First-principles data

Within DFT-PBEsol, Pt2Ni3TiAl6 (Amm2, #38) (+2.25% uniaxial deformation along [100], cell otherwise fixed) is found to have an energy relative to the unstrained structure of 4.774 meV/atom and a longitudinal stress in uniaxial tension (+) or compression (−) of 4.912 GPa.

Within DFT-PBEsol, Ta2ReS4Se2 (P3m1, #156) is found to have a magnetization M of 0.04 Bohr magnetons per atom.

Within DFT-PBEsol, W6NiGa (Pm-3, #200) ((110) biaxial strain, ε = +3.6%) is found to have a DOS near EF (about ±0.2 eV) of 0.614 states/eV per atom, an energy relative to the unstrained structure of 52.80 meV/atom and a half-trace of the in-plane stress tensor (compression negative) of 15.00 GPa.

Within DFT-r2SCAN, Sc4P3S (Cmmm) (+1.6% biaxial strain in the (100) plane) is found to have a DOS near EF (about ±0.2 eV) of 0.220 states/eV per atom, an energy relative to the unstrained structure of 6.421 meV/atom and a half-trace of the in-plane stress tensor (compression negative) of 3.359 GPa.

Pb3MgHg2Te6 (Cmmm, #65) (8 GPa) was studied in MACE-MPA-0 (machine-learned potential), where its mean atomic volume equals 27.9 Å³/atom.

Hg4Zn4Se7Te (P3m1, #156) was studied in PET-OMat-S (machine-learned potential), where its G_VRH equals 16.76 GPa, its aggregate Young's modulus Y (VRH) equals 44.73 GPa, its elastic stiffness coefficient c11 equals 64.58 GPa, its elastic stiffness coefficient c12 equals 33.91 GPa, its elastic stiffness coefficient c13 equals 30.86 GPa and its elastic stiffness coefficient c33 equals 88.56 GPa.

Within vdW-DF3-opt2, La2Pt5Si2 (P4/mmm, #123) is found to have a mean atomic volume of 18.6 Å³/atom.

ZrV2NiSi2 (R-3m, #166) was studied in optB88-vdW, where its calculated Eg equals 0.00 eV.

Within DFT-r2SCAN, NiSiP2 (Ima2, #46) is found to have a DOS near EF (about ±0.4 eV) of 0.463 states/eV per atom and an energy relative to the ordered P-4m2 structure of 38.92 meV/atom.

Rb2LiAsF6 (Fm-3m, #225) (uniaxially strained by -2.4% along [001]) was studied in DFT-HSE06, where its mass density equals 4.068 g/cm3, its mean distance to the closest neighbouring atom equals 2.240 Å, its smallest first-neighbour distance of arsenic equals 2.060 Å, its maximum distance from As to its first-shell neighbors equals 2.060 Å and its mean transverse strain ε_trans equals 1.113 %.

Li2RaGeSe4 (I-42m) was studied in DFT-HSE06, where its calculated lowest direct bandgap equals 2.454 eV and its harmonic average of the effective mass of holes over crystal directions equals 0.798 m0.

Within DFT-r2SCAN, La3CoInS7 (P63, #173) (ferromagnetic) is found to have a calculated Eg of 0.00 eV.

Within HSE06+BSE, HgGeS (P3m1, #156) is found to have a median of the optical transition energies of 3.137 eV.

Within MS-PBEl, ruthenium metal (Im-3m, #229) is found to have a calculated Eg of 0.00 eV. Measurements on Ru (P63/mmc) find a band gap of 0 eV (a metal, no gap).

TiTaV2C4 (C2/m) was studied in PET-OMat-S (machine-learned potential), where its minimum optical phonon frequency ω_min at the Γ point (imaginary modes negative) equals 145.2 cm-1.

Sr2CaGa2P4 (P1, #1) (uniaxially strained by +1.5% along [100]) was studied in DFT-r2SCAN, where its mean atomic volume equals 24.3 Å³/atom.

InGaPSb (P3m1, #156) was studied in BEEF-vdW, where its bulk modulus B0 equals 48 GPa.

Within PBEsol+DMFT, Pb2MnGa2O6 (R-3m, #166) (5 GPa) is found to have a max. long-lived d moment (PM state) of 4.744 μB and a maximum instantaneous local moment of a d shell of 4.770 μB.

Within rev-vdW-DF2, Cr2S2ClI (Pmm2, #25) is found to have a mass density of 4.064 g/cm3, a mean distance to the closest neighbouring atom of 2.436 Å, a unit-cell parameter a of 3.554 Å, a cell parameter along the b axis of 4.701 Å, a lattice parameter c of 8.084 Å and a mean S-site bond distance (CN = 4) of 2.388 Å.

Within rVV10, CH4N2Se (Pmc21) (remark: doubtful) is found to have a harmonic average of the effective mass of holes over crystal directions of 1.054 m0.

Cs2GeCl5Br (I4mm, #107) was studied in PET-MAD-S 1.6 (machine-learned potential), where its ΔHf equals -1.63 eV per atom.

Within DFT-r2SCAN, SiGe (P-6m2, #187) ((10-10) biaxial strain, ε = +1.5%) is found to have a minimum optical phonon frequency ω_min at the Γ point (imaginary modes negative) of 67.63 cm-1.

Within HSEsol, Sc3O (R-3c, #167) is found to have a DOS near EF (about ±0.2 eV) of 0.752 states/eV per atom.

Within DFT-r2SCAN, Zn2In2As2SeS (Pm, #6) (sheared by +2.25% between the [100] and [010] axes) is found to have a strong-absorption edge at α = 10 × 10⁴ cm⁻¹ of 2.396 eV, a reflectance at 589 nm of 28.52 %, a refractive index n (λ = 589 nm) of 3.271, a k at 589 nm of 0.253, a refractive index n (λ = 193 nm) of 1.740 and a k at 193 nm of 2.200.